{"compound": "WCoP", "space_group": "Pnma, #62", "system": "+0.5% uniaxial strain along [010]", "method": "r²SCAN", "average volume per atom [Å³/atom]": 12.0}
{"compound": "TaSiC2", "space_group": "P3m1", "system": "+4.5% biaxial strain in the (0001) plane", "method": "MACE-MPA-0 (machine-learned potential)", "average volume per atom [Å³/atom]": 13.0}
{"compound": "BaSi", "space_group": "Cmcm", "method": "AM05", "average volume per atom [Å³/atom]": 30.4, "observed": "volume = 30.97 Å³/atom (diffraction)"}
{"compound": "CaSO4", "space_group": "F-43m, #216", "system": "+2% uniaxial strain along [111]", "method": "PBEsol+D3(BJ)", "average volume per atom [Å³/atom]": 25.1, "observed": "unstrained CaSO4 (Cmcm): volume = 12.73 Å³/atom (diffraction)"}